DFT results

r2SCAN meta-GGA run on Lu2Sn2O7 (space group Fd-3m) finished: formation energy per atom = -2.79 eV/atom
r2SCAN+rVV10 run on La3SnS6 (space group Cm) finished: formation energy per atom = -1.98 eV/atom
r2SCAN+rVV10 run on WRu3 (space group P63/mmc), (10-13) surface finished: WF = 4.57 eV
r2SCAN meta-GGA run on AlB2-type TiB2 finished: density = 4.52 g/cm³, energy above the convex hull of competing phases = -258 meV atom⁻¹, atomization energy per atom = 6.80 eV/atom, electronic DOS g(E_F) = 0.12 per eV per atom; vs expt.: density 4.5 g/cm³ (hexagonal, hP3), cohesive energy 1860 kJ/mol
r2SCAN meta-GGA run on L12 Ti3Al (space group Pm-3m) finished: shear modulus G = 67 GPa, Young's modulus E = 168 GPa; vs expt.: Ti3Al (P63/mmc): shear modulus 59 GPa; Ti3Al (α2, P63/mmc): Young's modulus 145 GPa
r2SCANh, of the electrons alone, at long wavelengths run on HoAlO3 (space group Pnma) finished: birefringence = 0.031, index of refraction = 1.923
HSE06 hybrid DFT run on CuScSnS3 (space group Cmc21) finished: calculated band-gap energy = 2.01 eV
r2SCAN meta-GGA run on Pt2Cu (space group Pnma) finished: formation energy per atom = -0.13 eV/atom
r2SCAN meta-GGA run on PbIn2S4 (space group C2/m), NM calculation finished: density = 5.33 g/cm³; vs expt.: PbIn2S4 (monoclinic): density 5.5 g/cm³
a photodiode's simulation (drift-diffusion, with HSE06's gap and AMSET on r2SCAN's bands) run on Sm2Si2O7 (space group P21/c) (remark: for evenly absorbed light, since the calculation absorbs none) finished: photodiode f_3dB = 0.23 GHz, photocurrent density at saturation = 93.2 A/cm²
r2SCAN+U run on Li3Cr2VO6 (space group C2/m) finished: density = 4.26 g/cm³, energy above the convex hull of competing phases = 6 meV atom⁻¹
Meep, on r2SCAN run on Mn3Fe (space group Pmmm) finished: photomask dense-line image contrast = 94.0 %, mask's best-focus shift between two pitches = 10.0 nm